First-principles data

Compound  Space group  System  Theory  Result  expt.
titanium arsenide  No. 194  [1-100]–[11-20] shear strain: +3%  PBEsol  mean distance to the nearest neighbour 2.527 Å; shortest distance from As to its first shell of neighbours 2.500 Å; longest distance from As to its first shell of neighbours 2.627 Å  -
Sn2NO  R-3m  -  SevenNet-0 (machine-learned potential)  volume 15.7 Å³ per atom  -
B3 aluminum phosphide  -  -  PBE  volume 20.9 Å³ per atom  -
wurtzite GaN  P63mc  +3% biaxial strain in the (11-20) plane  PBE  strain normal to the (11-20) plane -1.555 %  -
GeSiN2O  Cm  +3% biaxial strain in the (001) plane, other dimensions held  PBE  mean in-plane stress, positive in tension 8.793 GPa  -
ordered CdSe0.2Te0.8  No. 139  ε_[110] = +1%, uniaxial  PBEsol  lattice constant a 4.209 Å; lattice constant c 29.68 Å; density 7.271 g/cm³; mean distance to the nearest neighbour 2.896 Å; shortest distance from Cd to its first shell of neighbours 2.794 Å; longest distance from Cd to its first shell of neighbours 3.084 Å  -
Hf2VNb3N6  No. 156  -  AM05  density of states within about 0.4 eV of the Fermi level 0.500 states/eV per atom  -
orthorhombic Ag3Sn  -  +1.5% biaxial strain parallel to (010)  PBEsol  lattice constant a 4.858 Å; lattice constant b 5.843 Å; lattice constant c 5.201 Å; density 9.950 g/cm³; mean distance to the nearest neighbour 2.916 Å; shortest distance from Sn to its first shell of neighbours 2.922 Å  Ag3Sn (Pmmn): a = 2.99, c = 4.81 Å (on the paper's own axes); unstrained Ag3Sn (Cu3Ti type (oP8), Pmmn): density = 9.93 g/cm³
ordered SnS0.5Se0.5  No. 166  -  PBEsol  shear modulus (Hill average) 33.10 GPa; Young's modulus (Hill average) 83.72 GPa; elastic constant C11 102.1 GPa; elastic constant C12 30.74 GPa; elastic constant C13 46.08 GPa; elastic constant C33 83.74 GPa  -
TiNbN2  No. 12  uniaxial ε_[010] = +1.5%, ε_⊥ = 0  PBEsol  mean distance to the nearest neighbour 2.120 Å; shortest distance from N to its first shell of neighbours 2.074 Å; longest distance from N to its first shell of neighbours 2.206 Å  -
ordered Mo0.5W0.5Se2  -  two-dimensional crystal  PBE  mean distance to the nearest neighbour 2.543 Å; height between the outermost atoms 3.348 Å; lattice constant a 3.320 Å; lattice constant b 5.751 Å; mean distance from the W site to its 6 nearest neighbours 2.545 Å  -
EuTiO3  Pm-3m  -1.2% biaxial strain in the (110) plane  PBEsol  largest spin moment on one atom 6.489 μB; energy relative to the unstrained cell 4.141 meV/atom; mean in-plane stress, positive in tension -4.576 GPa  -
InGaTe2  I222  -  PBE  longest distance from Ga to its first shell of neighbours 3.651 Å  -
arsenic(V) oxide  No. 43  -  MACE-MPA-0 (machine-learned potential)  volume 16.8 Å³ per atom  As2O5 (P212121): volume = 12.07 Å³/atom (diffraction)
AgCu2Sn  No. 31  -  LDA  density of states within about 0.2 eV of the Fermi level 0.288 states/eV per atom  -
Mg2ZrSiO6  No. 146  -  PBE  mean electron effective mass 0.92 electron masses  -